lithium ruthenium hydride (Li₄RuH₆) (R-3c), neutral Ru-on-Li antisite defect (8-fold site), 44-atom simulation cell / LMBJ / theoretical largest spacing between adjacent energy levels near the Fermi level 0.563 eV / theoretical HOMO-LUMO gap 0.532 eV
CaTiIr2Ge (I-4m2), (100) surface, 4.0 Å film / LDA / electron work function 3.74 eV
4H-Ag / r²SCAN / length of lattice vector a 2.910 angstrom / c-axis lattice parameter 9.445 angstrom / volumetric mass density 10.35 g cm⁻³ / mean nearest-neighbour (NN) spacing 2.898 angstrom / smallest interatomic separation 2.898 angstrom [experiment: a = 2.886, c = 10 Å (diffraction); Ag (phase not stated): density = 10.5 g/cm³ (293 K, cubic)]
Pt2Zn4AlSi (P-6m2) / HSE06 / theoretical bandgap 0.00 eV
MoSeTe₃Ti (P-1), neutral Se vacancy, 24-atom simulation cell / LDA (remark: doubtful: the average over energy may be far from the value at the Fermi level itself, and can even change the other way) / mean density of states in a window of roughly ±0.4 eV centred on E_F 0.563 states/eV per atom
Ta-Pt-Al compound TaPtAl (F-43m), neutral Al vacancy, 24 atoms per supercell, pure elements as reference / LDA (remark: doubtful: it includes the strain energy of another functional's geometry) / energy of formation 4.59 eV
Ni-Au-Zn compound NiAu₄Zn₃ (P4/mmm), (110) facet, 8.8-Å-thick slab / HSE06 / electron work function 4.82 eV
Mn-Ni-Zn compound MnNi₂Zn (Fm-3m), (110) facet, 4.0-Å-thick slab / HISS / mean density of states in a window of roughly ±0.2 eV centred on E_F 0.340 states/eV per atom / maximum site-projected spin moment 4.355 Bohr magnetons
Mn8In (I4/mmm) / MACE-MPA-0 (machine-learned potential) / Voigt–Reuss–Hill shear modulus 64.47 GPa / E_Hill 168.4 GPa / stiffness matrix element C11 249.9 GPa / stiffness matrix element C12 76.46 GPa / stiffness matrix element C13 110.1 GPa / stiffness matrix element C33 207.1 GPa
AsCu₃Te₄ (Pmn2₁), Al-for-As substitution, 1/4 substitution / PBEsol / mean density of states in a window of roughly ±0.4 eV centred on E_F 0.427 states/eV per atom
magnesium zinc oxide (MgZnO₂) (P3m1), Sn-for-Zn substitution, 1/9 substitution / HSE06 / theoretical largest spacing between adjacent energy levels near the Fermi level 2.064 eV / theoretical HOMO-LUMO gap 2.064 eV [experiment: Mg0.5Zn0.5O (alloy): band gap = 4.5 eV (film, metastable solid solution)]
As₃B₅Sb₂ (C2), (100) facet, 11.7-Å-thick slab / HSE06 / theoretical minimum vertical band gap 0.716 eV